Computed values

BiAgLi₂ (space group F4̄3m), +1.5% axial strain in the [001] direction; PET-OMat-S (machine-learned potential); volume: 20.1 Å³/atom; vs measured: unstrained BiAgLi2 (F-43m): volume 19.10 Å³/atom (diffraction)